DFT results

HSE06 hybrid DFT run on Na₂BaPu₂O₇ (space group No. 139) finished: computed band gap = 2.66 eV
HSE06 hybrid DFT run on Cu2ZnGeTe4 (space group I-42m) finished: computed band gap = 0.39 eV
GW (G0W0@HSE06) run on AgInTe₂ (space group No. 115) finished: computed band gap = 0.95 eV [lab value: AgInTe2 (I-42d): band gap 0.95 eV (photoconductivity)]
HSE06 hybrid DFT run on Ce3(BO3)S3 (space group P-1) finished: computed band gap = 2.13 eV
HSE06 hybrid DFT run on CuMg₆MnO₈ (space group No. 123) finished: computed band gap = 0.00 eV
r2SCAN+U run on Hg₂PdNpO₆ (space group No. 12) finished: computed band gap = 1.27 eV
HSE06 hybrid DFT run on K₃SeF₇ (space group No. 127) finished: computed band gap = 5.58 eV
HSE06 hybrid DFT run on AgPtO3 (space group R-3) finished: computed band gap = 0.00 eV
HSE06 hybrid DFT run on melilite-type Ho₂Be₂GeO₇ (remark: 4f levels left out) finished: computed band gap = 6.33 eV
HSE06 hybrid DFT run on ordered In₀.₈₇₅Al₀.₁₂₅As (space group No. 216) finished: computed band gap = 0.70 eV
HSE06 hybrid DFT run on LiScNiSi (space group F-43m) finished: computed band gap = 0.95 eV
HSE06 hybrid DFT run on C₃₂H₃₄B₂N₄O₄ (space group No. 2) finished: computed band gap = 1.65 eV